* SrWF6 (Fm-3m, #225): DFT-PBEsol DOS near EF (about ±0.2 eV) 1.898 states/eV per atom, isotropic shear modulus μ (Hill approximation) 18.35 GPa, VRH Young's modulus 49.34 GPa, elastic constant C11 138.8 GPa, elastic constant C12 9.72 GPa, elastic constant C44 4.98 GPa
* ordered Sc3Te0.5Se0.5 (Amm2, #38), +2% biaxial strain parallel to (001): HISS+SOC (remark: doubtful: the average over energy may be far from the value at the Fermi level itself, and can even change the other way) DOS near EF (about ±0.2 eV) 0.830 states/eV per atom
* TaNi7 (C2/m, #12): DFT-PBEsol DOS near EF (about ±0.2 eV) 1.317 states/eV per atom, spin polarisation of the electronic states near the Fermi level -10.35 %, maximum local spin moment 0.111 Bohr magnetons
* RuIrCo4 (C2/m, #12): DFT-r2SCAN DOS near EF (about ±0.2 eV) 0.932 states/eV per atom, spin polarisation of the electronic states near the Fermi level -45.98 %, maximum local spin moment 2.094 Bohr magnetons
* CaFe2B2 (I4/mmm, #139), external pressure of 2 GPa: DFT (LDA) DOS near EF (about ±0.2 eV) 0.729 states/eV per atom, spin polarisation of the electronic states near the Fermi level -24.51 %, maximum local spin moment 0.681 Bohr magnetons
* Co3Ga (Pm-3m, #221), +2% biaxial strain parallel to (001): DFT-r2SCAN DOS near EF (about ±0.2 eV) 0.975 states/eV per atom, mean magnitude of the group velocity on the Fermi surface 3.037 10⁵ m/s, spin polarisation of the electronic states near the Fermi level -63.51 %, maximum local spin moment 1.863 Bohr magnetons
* MgBiF6 (R-3m, #166), external pressure of 8 GPa: DFT (LDA) DOS near EF (about ±0.2 eV) 0.311 states/eV per atom
* α-Cr, shear strain of +6.75% between the [001] and [110] directions: DFT-PBEsol DOS near EF (about ±0.2 eV) 0.708 states/eV per atom, mean magnitude of the group velocity on the Fermi surface 5.293 10⁵ m/s, E_strained − E_unstrained 17.04 meV/atom, shear component of the stress tensor 7.302 GPa
* BaFeRhO6 (P312, #149): BLYP (remark: doubtful) DOS near EF (about ±0.2 eV) 0.269 states/eV per atom, spin polarisation of the electronic states near the Fermi level 52.93 %, maximum local spin moment 1.956 Bohr magnetons
* FeGa (Pm-3m, #221), keeping the AgGa lattice: rev-vdW-DF2 DOS near EF (about ±0.2 eV) 1.581 states/eV per atom, mean magnitude of the group velocity on the Fermi surface 2.611 10⁵ m/s, spin polarisation of the electronic states near the Fermi level -73.94 %, maximum local spin moment 2.645 Bohr magnetons
* TiFe3Cd2 (P4/mmm): DFT-PBEsol DOS near EF (about ±0.2 eV) 0.913 states/eV per atom, spin polarisation of the electronic states near the Fermi level -49.17 %, maximum local spin moment 2.589 Bohr magnetons
* Y2TiFe3Ge4 (C222), on the lattice of Y2MnFe3Ge4: DFT-r2SCAN DOS near EF (about ±0.2 eV) 0.389 states/eV per atom, spin polarisation of the electronic states near the Fermi level -7.62 %, maximum local spin moment 2.543 Bohr magnetons
* IrCuAl (Imma, #74), keeping the CoCuAl lattice: DFT-PBEsol DOS near EF (about ±0.2 eV) 0.678 states/eV per atom
* FeCoPt (P6_3/mmc, #194): PBEsol+SOC DOS near EF (about ±0.2 eV) 0.543 states/eV per atom, maximum local spin moment 2.763 Bohr magnetons, maximum absolute local orbital moment 0.094 Bohr magnetons
* CdSb2 (P-3m1): DFT-HSE06 DOS near EF (about ±0.2 eV) 0.346 states/eV per atom
* Ta3VIr2 (Fmm2): DFT-PBEsol DOS near EF (about ±0.2 eV) 0.899 states/eV per atom
* YIr2In (P6_3/mmc, #194), [1-100] axis strained uniaxially by +3%: MS-B86bl (remark: doubtful: the average over energy may be far from the value at the Fermi level itself, and can even change the other way) DOS near EF (about ±0.2 eV) 1.029 states/eV per atom
* TiSiGe (Fdd2): LAK DOS near EF (about ±0.2 eV) 0.337 states/eV per atom
* TaCu (P4/nmm, #129): OFR2 DOS near EF (about ±0.2 eV) 0.755 states/eV per atom, mean magnitude of the group velocity on the Fermi surface 4.537 10⁵ m/s
* Ag3RhCo6 (P3m1, #156), keeping the Ir3RhCo6 lattice: HSEsol DOS near EF (about ±0.2 eV) 0.318 states/eV per atom, spin polarisation of the electronic states near the Fermi level -24.47 %, maximum local spin moment 2.193 Bohr magnetons
* ordered ScTiP0.5Sb0.5 (I4mm, #107): DFT-r2SCAN DOS near EF (about ±0.2 eV) 0.949 states/eV per atom
* ReF6 (R-3), at 2 GPa: DFT (LDA) DOS near EF (about ±0.2 eV) 0.940 states/eV per atom, spin polarisation of the electronic states near the Fermi level 95.44 %, maximum local spin moment 0.685 Bohr magnetons
* Fe3N2 (R-3c, #167), parallel spins: DFT-PBEsol DOS near EF (about ±0.2 eV) 1.007 states/eV per atom, spin polarisation of the electronic states near the Fermi level -38.45 %, maximum local spin moment 0.429 Bohr magnetons
* AuAg6 (R-3m, #166), external pressure of 7.5 GPa: DFT (LDA) DOS near EF (about ±0.2 eV) 0.267 states/eV per atom
* SbSe2 (P-3m1, #164): r2SCAN+rVV10 DOS near EF (about ±0.2 eV) 0.529 states/eV per atom, mean magnitude of the group velocity on the Fermi surface 4.785 10⁵ m/s
* ScPt6Ga (P4/mmm, #123): r2SCAN+SOC DOS near EF (about ±0.2 eV) 0.642 states/eV per atom
* Mn3Ga (P6_3/mmc, #194): DFT (LDA) DOS near EF (about ±0.2 eV) 1.473 states/eV per atom, spin polarisation of the electronic states near the Fermi level 44.55 %, maximum local spin moment 0.758 Bohr magnetons, magnetocrystalline anisotropy energy (positive for an easy axis) -0.148 meV/atom, magnetocrystalline anisotropy energy per unit volume (positive values favor an easy axis) -2.169 MJ/m³, M_orb for the most magnetic atomic species 0.002 Bohr magnetons [lab value: Mn3Ga (D0_22, I4/mmm): magnetic anisotropy constant 1 MJ/m³ (298 K); Mn3Ga (I4/mmm): ordered moment 3 μB (powder, for Mn, neutron diffraction)]
* FeCo4Pd2Pt3 (Pmm2, #25): vdW-DF2 DOS near EF (about ±0.2 eV) 1.054 states/eV per atom, spin polarisation of the electronic states near the Fermi level -63.22 %, maximum local spin moment 2.815 Bohr magnetons
* HfRuNiSi2 (Cccm, #66): DFT-PBEsol DOS near EF (about ±0.2 eV) 0.417 states/eV per atom
* Ti3PbO (Pm-3m, #221): DFT-HSE06 DOS near EF (about ±0.2 eV) 0.341 states/eV per atom, spin polarisation of the electronic states near the Fermi level -17.20 %, maximum local spin moment 0.979 Bohr magnetons
* W3Sn (Pm-3n, #223): DFT-r2SCAN DOS near EF (about ±0.2 eV) 0.497 states/eV per atom, isotropic shear modulus μ (Hill approximation) 119.4 GPa, VRH Young's modulus 310.9 GPa, elastic constant C11 488.1 GPa, elastic constant C12 147.6 GPa, elastic constant C44 93.91 GPa
* Cu2CoSn (F-43m), on the lattice of Au2CoSn: AM05 DOS near EF (about ±0.2 eV) 1.005 states/eV per atom, mean magnitude of the group velocity on the Fermi surface 2.966 10⁵ m/s, spin polarisation of the electronic states near the Fermi level -60.14 %, maximum local spin moment 1.381 Bohr magnetons